Computed values

According to DFT (PBEsol), trigonal TaMoCS (P3m1) has a density of states within about 0.2 eV of the Fermi level of 0.433 states/eV per atom, a mean Fermi velocity of 5.204 10⁵ m/s, a shear modulus (Hill average) of 169.9 GPa, a Young's modulus (Hill average) of 417.9 GPa, an elastic constant C11 of 430.5 GPa and an elastic constant C12 of 151.4 GPa.
At the DFT (PBEsol) level, cubic Mg3ZnS4 (P-43m) shows a highest zone-centre vibration of the computed cell of 341.7 cm⁻¹ and an energy of mixing from ZnS and MgS in the F-43m structure of 11.06 meV/atom.
At the DFT (PBEsol) level, B3 zinc(II) oxide shows a bulk modulus of 145 GPa. Experiment gives ZnO (zincite, P63mc) a bulk modulus of 138.9 GPa (polycrystal, 298 K, isothermal, 99% dense, ultrasonic interferometry).
At the DFT (PBEsol) level, rock-salt calcium monoselenide shows a lattice constant a of 5.876 Å, a density of 3.898 g/cm³ and a mean distance to the nearest neighbour of 2.938 Å. As measured, CaSe (Fm-3m) has a = 5.932 Å (B1) and a density of 3.77 g/cm³ (B1).
According to AM05, zinc-blende carborundum (at p = 10 GPa) has a volume of 9.9 Å³/atom. Experimentally, SiC (F-43m) at ambient pressure has a volume of 10.35 Å³/atom (diffraction).
At the DFT (PBEsol) level, cubic CaIr2 (Fd-3m) (lattice parameters set to SrIr2 values) shows a density of states within about 0.2 eV of the Fermi level of 1.026 states/eV per atom, a Drude plasma energy (mean over directions) of 3.422 eV and a resistivity times mean free path, ρλ (mean over directions) of 12.29 10⁻¹⁶ Ω m².
At the DFT (PBEsol) level, cubic Li2PtGa (F-43m) shows a lattice constant a of 5.988 Å, a density of 8.621 g/cm³ and a mean distance to the nearest neighbour of 2.593 Å. Experiment gives Li2PtGa (F-43m) a = 6.069 Å (diffraction).
According to PET-OMAD-S (machine-learned potential), ThCr2Si2-type Co2ScSi2 has a volume of 13.2 Å³/atom.
According to GW (G0W0 from PBE), berndtite (tin(IV) sulfide) (P-3m1) has a theoretical smallest direct gap of 2.453 eV. In the lab, it shows a smallest direct gap of 2.88 eV (optical measurement).
According to r2SCAN+D4, hexagonal MgBe7 (P-6m2) has a theoretical band gap of 0.00 eV.
At the PET-MAD-S 1.6 (machine-learned potential) level, rock-salt titanium mononitride shows a volume of 9.5 Å³/atom. Experimentally, it has a volume of 9.49 Å³/atom (diffraction).
At the PET-OMAD-S (machine-learned potential) level, orthorhombic Mg2Cd (Cmcm) shows a volume of 20.9 Å³/atom.
According to HSE06@PBE, antifluorite dilithium telluride (at p = 1.5 GPa) has a theoretical band gap of 3.05 eV.
According to optB88-vdW, rhombohedral NaInSe2 (R-3m) has a volume of 24.9 Å³/atom. In experiments on it, the volume is 23.79 Å³/atom (diffraction).
At the DFT (PBEsol) level, perovskite potassium magnesium trifluoride shows a bulk modulus of 75 GPa. Experiment gives it a bulk modulus of 75.11 GPa (perovskite, single crystal, 293 K, adiabatic, ultrasonic pulse).
According to DFT (r2SCAN), B2 RuGa (Pm-3m) has an elastic constant C44 of 123.8 GPa, a Drude plasma energy (mean over directions) of 7.587 eV, a resistivity times mean free path, ρλ (mean over directions) of 5.849 10⁻¹⁶ Ω m², a Poisson's ratio (Hill average) of 0.300, a longitudinal speed of sound in a polycrystal of 5.897 km/s and a transverse speed of sound in a polycrystal of 3.153 km/s.
At the DFT (PBE) level, L12 LaSn3 (Pm-3m) shows a volume of 27.8 Å³/atom. When LaSn3 (Pm-3m) is measured, the volume is 27.34 Å³/atom (diffraction).
At the DFT (PBE) level, hcp yttrium shows a density of states within about 0.2 eV of the Fermi level of 1.995 states/eV per atom and a mean Fermi velocity of 2.558 10⁵ m/s.
At the DFT (PBEsol) level, tetragonal B2NP (P-4m2) shows a shear modulus (Hill average) of 214.7 GPa, a Young's modulus (Hill average) of 492.2 GPa, an elastic constant C11 of 515.9 GPa, an elastic constant C12 of 40.21 GPa and an elastic constant C13 of 118.7 GPa.
At the vdW-DF2 level, L12 AuCu3 (Pm-3m) (at p = 12 GPa) shows a volume of 13.7 Å³/atom. In the lab, AuCu3 (Pm-3m) at ambient pressure shows a volume of 13.08 Å³/atom (diffraction).
At the HSE06@PBE level, zinc-blende CdTe (F-43m) shows a theoretical band gap of 1.50 eV. As measured, CdTe (F-43m) has a band gap of 1.5 eV (sphalerite, at Γ).
According to DFT (PBEsol), hexagonal Ir3Pt (P-6m2) (remark: without LO-TO splitting) has a highest zone-center phonon frequency of 203 cm-1.
At the DFT (LDA) level, cubic dimagnesium silicide (Mg2Si) (Fm-3m) shows a volume of 20.4 Å³/atom. Measurements on Mg2Si (Fm-3m) find a volume of 21.34 Å³/atom (diffraction).
According to DFT (PBEsol), rhombohedral yttrium hypocarbide (Y2C) (R-3m) (ε_biax = +4.5% in the (0001) plane, all other strains zero) has a resistivity from phonons at 300 K (in the basal plane) of 58.69 μΩ cm, a resistivity from phonons at 300 K (along c) of 211.3 μΩ cm, an electron-phonon coupling constant λ of 0.310 and an electrons' mean free path at 300 K of 2.898 nm. When unstrained Y2C (R-3m) is measured, the resistivity is 217 μΩ cm (polycrystal, 300 K).
According to DFT (PBEsol), spinel magnesium gallium oxide has a volume of 10.5 Å³/atom.
According to DFT (PBE), cubic boron nitride (BN) (F-43m) (+2.4% uniaxial deformation along [001]) has a volume of 6.0 Å³/atom. Measurements on unstrained BN (F-43m) find a volume of 5.91 Å³/atom (diffraction).
According to DFT (LDA), rhombohedral NaBiTe2 (R-3m) has a theoretical smallest direct gap of 1.248 eV.
At the SevenNet-l3i5 (machine-learned potential) level, Ca3BN3 (P4/mmm) (-3.6% biaxial strain in the (001) plane, other dimensions held) (remark: without LO-TO splitting) shows a highest zone-center phonon frequency of 1759 cm-1.
At the DFT (PBE) level, trigonal HgZn2Se2Te (P3m1) shows an elastic constant C44 of 17.80 GPa, a Poisson's ratio (Hill average) of 0.314, a longitudinal speed of sound in a polycrystal of 3.444 km/s, a transverse speed of sound in a polycrystal of 1.794 km/s and an elastic Debye temperature of 197.4 K.
At the DFT (LDA) level, cubic Ni2AgGe (Fm-3m) shows a density of states within about 0.2 eV of the Fermi level of 0.580 states/eV per atom and a mean Fermi velocity of 5.659 10⁵ m/s.
At the DFT (PBEsol) level, Au2PdSn (P-6m2) (remark: doubtful) shows a mean Fermi velocity of 6.869 10⁵ m/s.
At the WC level, In2AlN3 (P-3m1) (-2.4% uniaxial strain along [0001]) shows a theoretical smallest direct gap of 1.390 eV.